Simulation summary

Within r2SCAN, Cs4BeAs2 [R-3m] (remark: without LO-TO splitting) is found to have a maximum zone-center phonon frequency (no LO-TO splitting) of 778 cm^-1.
Within r2SCAN, CdZnSSe [P3m1] (remark: without LO-TO splitting) is found to have a maximum zone-center phonon frequency (no LO-TO splitting) of 329 cm^-1.
Be4Te3O [P-43m] was studied in r2SCAN (remark: without LO-TO splitting), where its maximum zone-center phonon frequency (no LO-TO splitting) equals 567 cm^-1.
niobium(II) oxide [Pm-3m] ((110)-plane biaxial strain: +3%, cell clamped out of plane) was studied in PBEsol (remark: without LO-TO splitting), where its maximum zone-center phonon frequency (no LO-TO splitting) equals 443 cm^-1.
cotunnite-type plumbous bromide [Pnma] (pressurized to 4 GPa) was studied in PET-OMAD-S (machine-learned potential) (remark: without LO-TO splitting), where its maximum zone-center phonon frequency (no LO-TO splitting) equals 153 cm^-1.
Within optB88-vdW, LaAgAs [P63/mmc] (remark: without LO-TO splitting) is found to have a maximum zone-center phonon frequency (no LO-TO splitting) of 192 cm^-1.
Within PBEsol, Zr8Pt2AgAu [I4/mmm] ((100)-plane biaxial strain: -0.8%) (remark: without LO-TO splitting) is found to have a maximum zone-center phonon frequency (no LO-TO splitting) of 233 cm^-1.
Within r2SCAN, Ag3AlGa2O6 [C2/m] (under uniaxial strain of +2% in the [001] direction, other dimensions fixed) (remark: without LO-TO splitting) is found to have a maximum zone-center phonon frequency (no LO-TO splitting) of 653 cm^-1.
Within HSE06, Fe3Al [Fm-3m] (+2.4% biaxial strain in the (111) plane) (remark: without LO-TO splitting) is found to have a maximum zone-center phonon frequency (no LO-TO splitting) of 348 cm^-1.
Within r2SCAN, silicon(IV) oxide [Ibam] ((010)-plane biaxial strain: -3.6%, cell clamped out of plane) (remark: without LO-TO splitting) is found to have a maximum zone-center phonon frequency (no LO-TO splitting) of 1261 cm^-1. Experimentally, unstrained SiO2 (rutile (stishovite), P42/mnm) has a highest zone-centre phonon of 967 cm⁻¹ (Raman scattering).
Within PET-MAD-S 1.6 (machine-learned potential), K2MgZrS4 [P2/m] (remark: without LO-TO splitting) is found to have a maximum zone-center phonon frequency (no LO-TO splitting) of 327 cm^-1.
K4Pt2S2TeSe [Cm] was studied in r2SCAN (remark: without LO-TO splitting), where its maximum zone-center phonon frequency (no LO-TO splitting) equals 309 cm^-1.